Simulation summary

MnGa2AlS6 in #15 by r2SCAN → V/N 19.1 A^3/atom
C16H13Cl in P-1 by r2SCAN+rVV10 → average Bader volume of C 10.8 Å3, average Bader volume of H 6.5 Å3, average Bader volume of Cl 28.6 Å3
MnMoO3(SeO3)·H2O in #2 by HSE06 → calculated minimum vertical gap between the valence and conduction bands 2.75 eV
AgCuF3 in #127 by r2SCAN → minimum copper–fluorine bond distance d_min 2.00 angstrom, minimum silver–fluorine bond distance d_min 2.50 angstrom
KCuZrS3 in #63 by r2SCAN → average Bader volume of K 20.4 Å3, average Bader volume of Cu 12.6 Å3, average Bader volume of Zr 12.4 Å3, average Bader volume of S 28.1 Å3
YPd6In5 in Cmmm by r2SCAN → bare plasma frequency ωpl 5.07 eV, rms band velocity at the Fermi level 7.43 ×10⁵ m/s, bulk resistivity × electron mean free path 14.7 ×10⁻¹⁶ Ω m², smallest principal plasma frequency 4.45 eV, plasma frequency along the direction where it is highest 5.89 eV, ρλ along the most favorable axis 11.6 ×10⁻¹⁶ Ω m²
wurtzite AlN in P63mc by r2SCAN + SOC → r²SCAN energy gap with spin-orbit interaction 4.88 eV [measured: band gap = 6.2 eV (wurtzite, 298 K)]
TiVPt14 in P4/mmm by r2SCAN → electron occupation of the 3d subshell per titanium atom 2.7, titanium 3d band centre (filled states only, Fermi level at zero) -3.07 eV, electron occupation of the 3d subshell per vanadium atom 3.7, vanadium 3d band centre (filled states only, Fermi level at zero) -2.45 eV, electron occupation of the 5d subshell per platinum atom 8.9, platinum 5d band centre (filled states only, Fermi level at zero) -3.57 eV
Co3Rh2Pt2 in #12 by r2SCAN → electron occupation of the 3d subshell per cobalt atom 7.6, cobalt 3d band centre (filled states only, Fermi level at zero) -2.79 eV, electron occupation of the 4d subshell per rhodium atom 8.3, rhodium 4d band centre (filled states only, Fermi level at zero) -2.85 eV, electron occupation of the 5d subshell per platinum atom 9.0, platinum 5d band centre (filled states only, Fermi level at zero) -3.81 eV
Co5Ga4Ge in #123 by r2SCAN → Ge-site Vzz -2.62 ×10²¹ V/m², Ge-site field-gradient asymmetry parameter 0.00, size of the Ge NMR quadrupolar coupling CQ 12.4 MHz, highest Ge NQR frequency 2.07 MHz
C9H8N2O7 in #43 by r2SCAN+rVV10 → electron effective mass m* 11.00 m₀
YTiBO5 in #15 by r2SCAN + SOC → VB spin splitting 0.00 meV, spin-splitting parameter α of the valence band 0.00 eV Å, spin-orbit-induced spin splitting in the conduction band 0.00 meV, conduction-band spin-splitting coefficient α 0.00 eV Å
PrFe2Ge2 in #139 by r2SCAN → V/N 17.8 A^3/atom [measured: volume = 17.34 Å³/atom (diffraction)]
Y7IrBr12 in #148 by r2SCAN+rVV10 → calculated minimum direct band gap with spin-orbit coupling 0.25 eV
Th2(CN2)N2 in I4/mmm by r2SCAN → r2SCAN Eg w/o SOC 1.58 eV
C17H14O6S in #2 by HSE06 → calculated band gap Eg 3.55 eV
Ba2GaSn3 in #25 by r2SCAN → interband imaginary permittivity ε″ at 0.5 eV 37, interband imaginary permittivity ε″ at 0.75 eV 26, interband imaginary permittivity ε″ at 1 eV 17, interband imaginary permittivity ε″ at 1.25 eV 13, interband imaginary permittivity ε″ at 1.5 eV 12, interband imaginary permittivity ε″ at 2 eV 16
Sr4ScIn5 in #123 by r2SCAN → DOS(EF) 0.52 per eV per atom
Na6(AsF6)F6 in #2 by r2SCAN → electron DOS effective mass 20 m₀, effective density of states at the conduction band edge at 300 K 2.3e+21 cm⁻³, energy of the next same-spin conduction band above the lowest conduction band 3.51 eV, energy offset to the CBM of the other spin channel 3.53 eV, valence band DOS mass 22 m₀, effective valence band density of states (300 K) 2.5e+21 cm⁻³
La3Pt7Si4 in #12 by r2SCAN → ρλ figure of merit along the worst transport axis 46.3 ×10⁻¹⁶ Ω m²
Mg4Pd15Sb in #123 by r2SCAN → average interband contribution to Im(ε) in the 800–2500 nm range 44
Ca2Pt3CuSb4 in #115 by r2SCAN → ρλ figure of merit along the worst transport axis 33.0 ×10⁻¹⁶ Ω m²
Na3ScNp2Se6 in C2/m by r2SCAN+rVV10 → size of the spin moment per neptunium atom with spin-orbit interaction included 3.57 μB, net μ_spin (SOC) 7.75 μB per formula unit
TbVO2(SeO3)2 in P21/m by r2SCAN → hole effective mass along b 0.59 m₀, mh* (∥ a) 1.0 m₀
YMgGe in #62 by r2SCAN → V/N 22.0 A^3/atom
Cr4Ga2CN in #164 by r2SCAN → magnetic moment 0.00 Bohr magnetons per atom
Mg2IrAu in #123 by r2SCAN → DOS at EF with SOC 0.30 per eV per atom
Ra3HgNb2O9 in #164 by r2SCAN → me* (∥ ab) 0.94 m₀, electron m* (∥ c) 1.6 m₀
Mg10Ir19B16 in I-43m by r2SCAN → DOS(EF) 0.26 per eV per atom
CaLaAgTe3 in P21/m by r2SCAN+rVV10 shifted to the HSE06 gap → static refractive index n(0) 2.83, ε_inf 8.01, RI at 589 nm 3.33, static electronic birefringence 0.051, Δn at 589 nm 0.211, photon energy hν at the 1 per micron onset of direct absorption 2.07 eV
CmSbSe in P4/nmm by r2SCAN+rVV10 → DOS(EF) 0.015 per eV per atom
Cu3MgO4 in #25 by r2SCAN → V/N 10.0 A^3/atom